Calculated properties

## BaSiTe3 (C2/m)
PBEsol+D3(BJ) results
remark: doubtful: it includes the strain energy of another functional's geometry
formation energy per atom: -0.64 eV per atom

## BiTe (P63/mmc)
MS1 results
formation energy per atom: 0.00 eV per atom
observed: BiTe (P-3m1): formation enthalpy = -34 kJ/mol (298 K, EMF of concentration cells)

## Fe2Pt3Ni2 (I4mm)
hybrid DFT (HSE06) results
remark: doubtful: it includes the strain energy of another functional's geometry
formation energy per atom: -0.33 eV per atom

## Ga5P3Se3 (Pmm2)
hybrid DFT (HSE06) results
remark: doubtful: it includes the strain energy of another functional's geometry
formation energy per atom: -0.59 eV per atom

## Ni4ZnGaN2 (P-6m2)
r2SCAN+rVV10 results
formation energy per atom: 0.11 eV per atom

## Mg2Cu3ZnS6 (P2/m)
DFT (PBEsol) results
formation energy per atom: -0.63 eV per atom

## SrBiPO6 (P312)
DFT (PBEsol) results
formation energy per atom: -1.91 eV per atom

## In5BiSe4 (Immm)
PET-OMat-S (machine-learned potential) results
formation energy per atom: -0.34 eV per atom

## Sr4Pd2Au (R3m), R3m order with 75% unlike pairs
MS-PBEl results
remark: doubtful: it includes the strain energy of another functional's geometry
formation energy per atom: -0.47 eV per atom

## Ge5S2Se3 (I4/mmm)
PET-MAD-S 1.6 (machine-learned potential) results
formation energy per atom: -0.14 eV per atom

## Au6NiBi (P4/mmm)
OFR2 results
formation energy per atom: 0.11 eV per atom

## SrPbIn2Al2Te8 (P422)
WC results
remark: doubtful: it includes the strain energy of another functional's geometry
formation energy per atom: -0.56 eV per atom

## AgAuS (C2/c)
r2SCAN+D3(BJ) results
formation energy per atom: -0.08 eV per atom

## HfGeSeTe3 (Cmc21)
rev-vdW-DF2 results
formation energy per atom: -0.55 eV per atom

## IrCu4Ag4 (I4/mmm)
rev-vdW-DF2 results
remark: doubtful: it includes the strain energy of another functional's geometry
formation energy per atom: 0.23 eV per atom

## monoclinic wolframite-type CuWO4
hybrid DFT (HSE06) results
remark: not the ground state
formation energy per atom: -1.64 eV per atom
observed: CuWO4 (P-1): formation enthalpy = -1105 kJ/mol, or -1.9088 eV/atom (298 K)

## CuTaVO6 (P-1), P-1 atomic arrangement with 33% mixed pairs
DFT (r2SCAN) results
remark: not the ground state
formation energy per atom: -2.34 eV per atom

## KBaAs (F-43m)
DFT (PBEsol) results
formation energy per atom: -0.76 eV per atom

## Rh2In2Sn (P-3m1)
DFT (PBEsol) results
formation energy per atom: -0.43 eV per atom

## Na2Li2CaBi2 (R-3m)
SCAN+rVV10 results
formation energy per atom: -0.67 eV per atom

## Cr2Pd3Pt3 (Fmmm)
DFT (PBEsol) results
remark: not the ground state
formation energy per atom: -0.13 eV per atom

## VPtSe2Te2 (P-3m1)
vdW-DF-cx results
remark: doubtful: it includes the strain energy of another functional's geometry
formation energy per atom: -0.33 eV per atom

## In3Al2N4As (Imm2)
PET-OMat-S (machine-learned potential) results
formation energy per atom: -0.32 eV per atom

## Zr4NiSi4 (C2/m)
DFT (PBEsol) results
formation energy per atom: -1.01 eV per atom